Computed values

FeCoNi2 (space group F-43m), at 3 GPa by DFT-PBE -> cell volume per atom 11.0 Å³ per atom
rock-salt ZnO by DFT-r2SCAN (remark: doubtful) -> cell volume per atom 9.8 Å³ per atom [experiment: ZnO (P63mc): volume = 11.90 Å³/atom (298 K, diffraction)]